Calculated properties

aluminium tantalate (AlTaO$_{4}$) (Cmmm, no. 65) by GW (G₀W₀@PBE) => calculated band gap 3.5 eV
LaTiAl4 (P6/mmm), +1.5% uniaxial strain along [11-20] by r2SCAN+SOC => calculated band gap 0.0 eV
LiCo2Sn (Fm-3m) by DFT-PBEsol => calculated band gap 0.0 eV
ZrHf$_{2}$SSe$_{5}$ (P3m1, no. 156), (0001) in-plane biaxial strain of -0.8% by hybrid DFT (HSE06) => calculated band gap 0.8 eV
HgCdBr$_{2}$I$_{2}$ (P$\bar{4}$m2, no. 115), uniaxial [110] strain of -1% by B3LYP => calculated band gap 2.5 eV
MoWTe$_{4}$, two-dimensional (2D) nanosheet by DFT-PBE => calculated band gap 1.2 eV
TaAg$_{2}$SbO$_{6}$ (R$\bar{3}$, no. 148), [1$\bar{1}$00]–[0001] shear strain: +5.4% by DFT-PBE => calculated band gap 1.5 eV
W$_{3}$NbSe$_{8}$ (Pmm2, no. 25), uniaxial [100] strain of -1% by optB88-vdW => calculated band gap 0.0 eV
Mo2SeTe3 (P3m1) by HSE06@PBE => calculated band gap 1.0 eV
Ta$_{2}$ScYO$_{8}$ (P2, no. 3), uniaxial [010] strain of -1% by DFT-PBE => calculated band gap 4.2 eV
HgAg$_{2}$SiO$_{4}$ (Pc, no. 7) by hybrid DFT (HSE06) => calculated band gap 1.1 eV
Hf$_{2}$SSe$_{3}$ (P3m1, no. 156), uniaxial [11$\bar{2}$0] strain of +1.2% by hybrid DFT (HSE06) => calculated band gap 1.1 eV [observed: unstrained Hf2SSe3 (alloy, P-3m1): band gap 1.35 eV (300 K, optical absorption edge)]
NaKO (F$\bar{4}$3m, no. 216), P = 15 GPa by GW (G₀W₀@PBE) => calculated band gap 4.2 eV
anatase TiO2 (I41/amd), -0.75% uniaxial strain along [001] by GW (G₀W₀@PBEsol) => calculated band gap 3.6 eV [observed: unstrained TiO2 (anatase, I41/amd): band gap 3.2 eV (bulk value)]
InSc$_{2}$Y$_{3}$N$_{6}$ (P3m1, no. 156) by PW91 => calculated band gap 0.5 eV
Sc2Ta2GaAs (F222), -0.8% biaxial strain in the (010) plane by DFT-PBE => calculated band gap 0.0 eV